Within r²SCAN, K₄SiGeP₄ in I222 is found to have a V/N of 27.8 Å³/atom. Within HSE06, Zr₂InN MAX phase (biaxially strained by +1.5% in the (0001) plane, cell otherwise fixed) (remark: without LO-TO splitting) is found to have a highest Γ-point phonon frequency of 503 cm^-1. SrAuPdSi2 in I-4m2 was studied in GGA-PBEsol, where its formation enthalpy equals -0.67 eV atom⁻¹. K₂CdSiSe₄ in I4̄2m was studied in GGA-PBEsol, where its formation enthalpy equals -0.72 eV atom⁻¹. ScPdSn in F4̄3m was studied in HSE06, where its bulk modulus equals 102 GPa. TaNbGe in Fmmm was studied in GGA-PBEsol, where its λ_e-ph equals 0.617 and its average distance an electron travels between collisions at room temperature equals 3.258 nm. Sr₃Ti₂ZrO₉ in P3̄m1 (biaxially strained by +2.4% in the (0001) plane, cell otherwise fixed) was studied in GGA-PBEsol, where its mean biaxial stress (tension positive) equals 9.015 GPa. Within HSE06, La2NiZn in Amm2 (at 6 GPa) is found to have a computed E_g of 0.00 eV. Within GGA-PBEsol, Sr₂ZnCdC₄N₈ in Amm2 is found to have an average electron effective mass of 0.96 m0. CaYPd₂ in P4/mmm was studied in GGA-PBEsol, where its V/N equals 21.1 Å³/atom. Within GGA-PBEsol, ScCu₄In in F4̄3m is found to have a lowest zone-centre optic mode frequency (negative when imaginary) of 104.6 cm^-1. Within r²SCAN, ordered GeSe₀.₇₅S₀.₂₅ in Cm is found to have a formation enthalpy of -0.14 eV atom⁻¹. Within HSE06, Al3PAs2 in Cmc21 is found to have a computed E_g of 2.51 eV. Within HSE12s, Sr₂Ag₂Al in Immm (remark: without LO-TO splitting) is found to have a highest Γ-point phonon frequency of 214 cm^-1. In2Al5As7 in I-4m2 was studied in PET-OMat-S+D3(BJ) (machine-learned potential), where its bulk modulus equals 67 GPa. Sc₃C₂ in R3̄m was studied in SCAN, where its DOS within ~0.2 eV of E_F equals 0.269 states/eV per atom. Within LDA, CsRbNiO2 in Cmcm is found to have a V/N of 22.5 Å³/atom. Within GFN1-xTB (tight binding), InB₃N₄ in P4̄3m is found to have a lowest zone-centre optic mode frequency (negative when imaginary) of 252.1 cm^-1. Within PET-OMat-S (machine-learned potential), Co₂HfSi₂ in I4/mmm (+2% biaxial strain parallel to (110)) (remark: without LO-TO splitting) is found to have a highest Γ-point phonon frequency of 478 cm^-1. Within GGA-PBEsol, Sr₂AuP in R3m is found to have a G_Hill of 16.80 GPa, an isotropic Young's modulus in the Voigt–Reuss–Hill (VRH) scheme of 43.35 GPa, a stiffness matrix element C11 of 58.64 GPa, a stiffness matrix element C12 of 25.75 GPa and a stiffness matrix element C13 of 22.38 GPa. Within PET-MAD-S 1.6 (machine-learned potential), GaB₃N₄ in Pm (remark: without LO-TO splitting) is found to have a highest Γ-point phonon frequency of 1286 cm^-1. Within OFR2, Ca₂Zn₃SSe₄ in R3m is found to have a hole eff. mass (directional harmonic avg.) of 0.480 m0. Measurements on CdTiO3 (Pnma) find a band gap of 2.8 eV (powder, diffuse reflectance). CdTiO₃ in R3c was studied in optB88-vdW, where its computed lowest direct band-gap energy E_dir equals 2.448 eV. In experiments on Cd2Ta2O7 (Fd-3m), the volume is 12.71 Å³/atom (diffraction). pyrochlore Cd₂Ta₂O₇ was studied in PET-OMAD-S+D3(BJ) (machine-learned potential), where its V/N equals 12.5 Å³/atom.